Sn<sub>3</sub>PO<sub>4</sub>F<sub>3</sub> in P1 (constrained to the Ge<sub>3</sub>PO<sub>4</sub>F<sub>3</sub> lattice) was studied in DSH, where its theoretical minimum vertical band gap equals 5.724 eV. Measurements on unstrained Sn3PO4F3 (R3) find a band gap of 4.31 eV (powder, 295 K, diffuse reflectance).

Within M06-HF, AgBS<sub>2</sub> in I-42d (-3% equibiaxial strain in (001)) is found to have a theoretical minimum vertical band gap of 7.969 eV.

Within DFT-LDA, ordered KRbS<sub>0.5</sub>Se<sub>0.5</sub> in P4mm (remark: doubtful) is found to have a directional harmonic mean hole mass ⟨1/m<sub>h</sub>*⟩⁻¹ of 1.599 mₑ.

Within HSE06 hybrid DFT, HfZrO in P3m1 (remark: without LO-TO splitting) is found to have a maximum zone-center phonon frequency (no LO-TO splitting) of 423 cm⁻¹.

ordered Ga<sub>0.5</sub>Al<sub>0.5</sub>Sb in R3m was studied in r2SCAN meta-GGA, where its formation energy from the elements equals -0.24 eV atom⁻¹.

Within r2SCAN meta-GGA, IrPdO4 in Cmmm (+1.5% biaxial strain in the (001) plane) is found to have a theoretical band gap of 0.00 eV.

zinc-blende gallium(III) nitride (under 4 GPa) was studied in PET-OMat-S (machine-learned potential), where its directionally averaged lattice thermal conductivity κ<sub>L</sub> at 300 K equals 226.3 W/m-K and its average lattice thermal conductivity of the isotopically pure crystal at 300 K equals 321.2 W/m-K. Experiment gives GaN (hexagonal, P63mc) at ambient pressure a thermal conductivity of 210 W/(m K).

NiTeSe4 in P-1 (on the lattice of PtTeSe4) was studied in rVV10, where its lowest optical-branch frequency at the BZ center (negative for an imaginary mode) equals 60.04 cm⁻¹.

Within HSE06 hybrid DFT, Ga7As4Sb3 in R3m (at 2 GPa) is found to have a theoretical minimum vertical band gap of 0.316 eV.

InBi<sub>3</sub>Sb<sub>4</sub>O<sub>12</sub> in P1 was studied in DFT (PBEsol), where its G<sub>H</sub> equals 22.19 GPa, its Young's modulus E in the Hill approximation equals 51.20 GPa, its highest Γ-point phonon frequency of the simulation cell equals 662.9 cm⁻¹, its ν<sub>VRH</sub> equals 0.153, its longitudinal acoustic velocity (polycrystalline average) equals 2.775 km/s and its aggregate shear-wave velocity V<sub>S</sub> equals 1.775 km/s.

Cu<sub>3</sub>AlS<sub>4</sub> in I-42m was studied in MS-B86bl, where its formation energy from the elements equals -0.41 eV atom⁻¹.

Y<sub>2</sub>S<sub>2</sub>Se in Immm (sheared by +4.5% between the [010] and [100] axes) was studied in DD-r2SCANH, where its theoretical minimum vertical band gap equals 3.536 eV.